DFT results

With r2SCAN, we obtain for K3YF6 (space group P21/c) a bulk modulus K of 35 GPa.

With r2SCAN, we obtain for NiSbO₄ (space group I4₁md) a bulk modulus K of 200 GPa.

Calculations on Ti2MoCd (space group P4/mmm) with r2SCAN yield a bulk modulus K of 127 GPa.

Calculations on LiMgAlH₆ (space group P321) with r2SCAN yield a bulk modulus K of 48 GPa.

With r2SCAN+U+rVV10, we obtain for Tl₂Ni(H₂P₂O₇)₂·2H₂O (space group P1̄) a bulk modulus K of 26 GPa.

With r2SCAN, we obtain for CaGaGe (space group P6₃/mmc) a bulk modulus K of 55 GPa.

With r2SCAN, we obtain for CoNi (space group Fd-3m) a bulk modulus K of 220 GPa.

With r2SCAN+U, we obtain for LiNiPO₄ (space group Cmcm) a bulk modulus K of 134 GPa. Experimentally, LiNiPO4 (Pnma) has a bulk modulus of 94 GPa (powder, synchrotron XRD in a diamond anvil cell to 39.7 GPa).